β-GaS [P63/mmc] by HSE06+D3 -> mean atomic volume 20.9 Å^3/atom; vs experiment: volume = 21.57 Å³/atom (diffraction)
CaBiSe2Br [C2/m] by r2SCAN -> mean atomic volume 30.7 Å^3/atom
La2YCo [Pnma] by r2SCAN -> mean atomic volume 28.9 Å^3/atom
Pr4AsSe3 [I4/mmm] by r²SCAN+rVV10 -> mean atomic volume 27.2 Å^3/atom
Sb2AsTe [R-3m] by r2SCAN -> mean atomic volume 27.7 Å^3/atom
Pt2Sn [I4/mmm] by r2SCAN -> mean atomic volume 19.3 Å^3/atom
MgTe3O8 [P42/m] by r²SCAN+rVV10 -> mean atomic volume 12.1 Å^3/atom
TiTa [P4/nmm] by PBEsol -> mean atomic volume 17.1 Å^3/atom
SnGe2O6 [Pbcn] by r2SCAN -> mean atomic volume 10.0 Å^3/atom
W5N6 [P6_3/mcm] by r²SCAN+rVV10 -> mean atomic volume 10.5 Å^3/atom
Ta2Nb3Mo2 [R-3m] by r2SCAN -> mean atomic volume 17.2 Å^3/atom
Ho2O2Se [P-3m1] by HSE06+D3 -> mean atomic volume 16.4 Å^3/atom; vs experiment: volume = 16.98 Å³/atom (diffraction)